PBE gives Ga$_{7}$NSb$_{6}$ in R3m an energy of formation of 0.0 eV/atom.
r²SCAN+rVV10 predicts that InS in R3m has a volume of 26 Å³/atom. In experiments on InS (Pnnm), the volume is 23.29 Å³/atom (diffraction).
PBE gives the hafnium zirconium carbide Hf$_{3}$Zr$_{2}$C$_{5}$ in C2/m (-1.6% uniaxial strain along [001]) a density of states within about 0.2 eV of the Fermi level of 0.142 states/eV per atom, an energy relative to the unstrained cell of 4.105 meV/atom and a uniaxial stress, positive in tension of -6.317 GPa.
EAM (force field) gives intermetallic Fe$_{7}$Ni in C2/m (+2% biaxial strain in the (001) plane) a volume of 12 Å³/atom.
r2SCAN predicts that intermetallic Ni$_{3}$PdIn$_{2}$ in I4mm has a density of states within about 0.2 eV of the Fermi level of 0.489 states/eV per atom.
PBE predicts that Sn3As4 in P63/m has a density of states within about 0.4 eV of the Fermi level of 0.294 states/eV per atom.
SevenNet-l3i5 (machine-learned potential) predicts that the hafnium tantalum titanium silicide HfTaTi$_{6}$Si$_{8}$ in Pmm2 has an energy of formation of -0.5 eV/atom.
PBE0 predicts that rhombohedral Bi$_{2}$Se$_{3}$ (+3% biaxial strain in the (0001) plane, other dimensions held) has a calculated smallest direct gap of 1.086 eV. Experiment gives unstrained Bi2Se3 (tetradymite, R-3m) a band gap of 0.27 eV (298 K).
PBEsol gives the hafnium zirconium oxide Hf$_{3}$ZrO$_{8}$ in Pmm2 (+1.5% biaxial strain in the (100) plane) a volume of 11 Å³/atom.
HSE06@PBE gives Ge$_{2}$SSe in Pmn2$_{1}$ (+1.6% biaxial strain in the (010) plane) a calculated smallest direct gap of 1.612 eV. When unstrained Ge2SSe (alloy, Pnma) is measured, the smallest direct gap is 1.38 eV (polarised absorption and photoreflectance).
PET-OMAD-S (machine-learned potential) predicts that Si$_{3}$C$_{2}$Ge in I-4m2 has a volume of 13 Å³/atom.
PBE0 gives hawleyite (CdS) (at 2 GPa) a calculated smallest direct gap of 2.686 eV. Measurements on CdS (sphalerite, F-43m) at ambient pressure find a band gap of 2.42 eV (298 K).
PBEsol predicts that CsAsF$_{6}$ in R-3 has a mean electron mass of 0.93 m_e.
r2SCAN predicts that the cobalt telluride Co$_{3}$Te$_{4}$ in Fd-3m (+3% biaxial strain in the (001) plane, other dimensions held) has a density of states within about 0.4 eV of the Fermi level of 0.619 states/eV per atom, a spin polarisation near the Fermi level of -35.62 % and a largest spin moment on one atom of 1.717 μB.
rSCAN predicts that W$_{3}$MoS$_{3}$Se$_{5}$ in P3m1 (remark: doubtful: it includes the strain energy of another functional's geometry) has an energy of formation of -0.8 eV/atom.
MACE-MPA-0 (machine-learned potential) gives CdHgSeTe in R3m (remark: without LO-TO splitting) a top optical phonon of 141 cm-1.